Calculated properties

Formula & Symmetry & Case & lab value & Theory & Remark & Work function Φ [eV] \\
\hline
BCGeV & R3m & atomically thin sheet, 3-layer & - & PBE+D3(BJ) & doubtful & 6.16 \\
wilkmanite (trinickel tetraselenide) & C2/m & (001) face, 10.5 Å thick film & - & r²SCAN & - & 5.40 \\
MoSe₂Te₂W & - & atomically thin sheet & - & GGA-PBEsol & - & 4.62 \\
MoSi2-type Hf2Cu & I4/mmm & (001) surface, 22.3 Å film & - & r²SCAN & - & 3.79 \\
I₂Li₄O & - & neutral iodine vacancy in a sheet, cell size N_atoms = 28 & - & LDA & doubtful & 3.01 \\
(001)-oriented AgAl₃ surface & P2/c & 12.1 Å thick film & - & r²SCAN & - & 4.07 \\
(112̄0)-oriented ordered In₀.₅Ga₀.₅N surface & R3̄m & 4.7 Å thick film & - & GGA-PBE & - & 4.70 \\
WSiC2 & P3m1 & (11-20) surface, 7.7 Å film & - & GGA-PBEsol & - & 4.64 \\
(001)-oriented ordered Sn₀.₅Ge₀.₅ surface & Pmma & hydrogen-terminated film, 12.5 Å thick & - & PBE+D3(BJ) & - & 4.67 \\
NbSe2 & P63/mmc & sheet, 5 layers & NbSe2 (P63/mmc): work function = 5.9 eV & GGA-PBE & - & 5.61 \\
ScGa3C3 & P-6m2 & (11-20) surface, 3.4 Å film & - & r²SCAN & - & 3.87 \\
(010)-oriented CdMgO₄Zn₂ surface & Amm2 & 4.0 Å thick film & - & PBE+D3(BJ) & - & 5.61 \\
PtNiAl2 & Pmn21 & (100) surface, 8.3 Å film & - & SCAN & - & 4.90 \\
(0001)-oriented IrMn₃ surface & P6₃/mmc & 4.0 Å thick film & - & GGA-PBE & doubtful & 4.81 \\
(112̄0)-oriented NiAs-type lanthanum monoiodide surface & - & 9.9 Å thick film & - & r2SCAN+rVV10 & - & 2.31 \\
Hf5CN4 & I4/m & (001) surface, 6.8 Å film & - & GGA-PBE & - & 2.43 \\
(101̄1)-oriented silicon dicarbide surface & P3̄m1 & 11.9 Å thick film & - & r²SCAN & - & 4.53 \\
platinum digermanide & - & (010)-oriented slab, ~12 Å thick & - & GGA-PBE & - & 4.61 \\
(112̄0)-oriented Al₅Ni₂ surface & R3̄m & 7.1 Å thick film & - & GGA-PBE & - & 4.26 \\
(001)-oriented palladium monosilicide surface & P4/nmm & 15.1 Å thick film & - & GGA-PBE & - & 4.17 \\
(111)-oriented L12 AlCo₃ surface & - & 8.1 Å thick film & - & GGA-PBE & - & 4.77 \\
(010)-oriented monoclinic copper germanium sulfide surface & Cc & 5.7 Å thick film & - & LDA & doubtful & 5.39 \\
(112̄0)-oriented Al₄CuRu surface & R3̄m & 4.1 Å thick film & - & GGA-PBEsol & - & 4.40 \\
CHfW & - & (112̄0)-oriented slab, roughly 8 Å in thickness, outermost Hf sites occupied by Ta & - & LDA & - & 4.14 \\
Pd2SnGe & Pmn21 & (100) surface, 7.1 Å film & - & r2SCAN+rVV10 & - & 4.52 \\
(112̄0)-oriented CoNiSi₄ surface & R3̄m & 5.7 Å thick film & - & GGA-PBEsol & - & 4.94 \\
AlPt & - & (001)-oriented slab, roughly 10 Å in thickness, outermost Al sites occupied by Si & - & GGA-PBE & - & 4.75 \\
(101̄0)-oriented MoN₂Ta surface & P3̄m1 & 7.5 Å thick film & - & vdW-DF & - & 4.18 \\
GaSiTi₂ & - & (010)-oriented slab, film thickness ~10 Å, plane indexed on the ordered lattice, Cd replacing the outermost Ga atoms & - & GGA-PBE & - & 4.21 \\
(001)-oriented α-Bi₂Pd surface & - & 5.6 Å thick film & - & GGA-PBE & - & 4.14 \\
CrNiTe2 & - & (11-20) film, about 8 Å thick, with S for the outermost Te & - & GGA-PBE & doubtful & 5.02 \\
(100)-oriented Ba₂F₂Mn₂OSe₂ surface & I4/mmm & 6.4 Å thick film & - & AM05 & - & 2.27 \\